Computed values

## AgZn6Ga2 [No. 71]
r2SCAN results
mean atomic volume: 16.4 Å³/atom

## Ba6Pd2N [No. 14]
r2SCAN results
mean atomic volume: 37.7 Å³/atom

## C2H2Cs2N10 [No. 19]
r2SCAN+rVV10 results
mean atomic volume: 14.2 Å³/atom
expt.: volume 14.47 Å³/atom (200 K, diffraction)

## Ba4GdMn3O12 [No. 166]
r2SCAN+U results
mean atomic volume: 14.0 Å³/atom

## Gd2Fe2I [No. 194]
r2SCAN results
mean atomic volume: 24.8 Å³/atom

## Y3Pd2Si4 [No. 12]
r2SCAN results
mean atomic volume: 19.7 Å³/atom

## La2RhPdP2 [P-6m2]
r2SCAN results
mean atomic volume: 20.9 Å³/atom

## SrPd4Sn12 [No. 204]
r2SCAN results
mean atomic volume: 25.1 Å³/atom

## Sc3CSb [No. 65]
r2SCAN results
mean atomic volume: 18.9 Å³/atom

## C10H10Br6N2O2U [No. 2]
r2SCAN+rVV10 results
mean atomic volume: 15.5 Å³/atom
expt.: volume 16.34 Å³/atom (293 K, diffraction)

## HoSCl [No. 59]
r2SCAN+rVV10 results
mean atomic volume: 26.0 Å³/atom

## Rb2LiPdBr6 [No. 166]
r2SCAN+rVV10 results
mean atomic volume: 28.7 Å³/atom

## CsBaVS4 [P21/m]
r2SCAN+rVV10 results
mean atomic volume: 29.5 Å³/atom

## C14H14N4S2 [P21/c]
r2SCAN+rVV10 results
mean atomic volume: 10.0 Å³/atom

## La2CuZn3 [No. 25]
r2SCAN results
mean atomic volume: 22.1 Å³/atom

## Au6Zn3Ga [No. 11]
r2SCAN results
mean atomic volume: 16.7 Å³/atom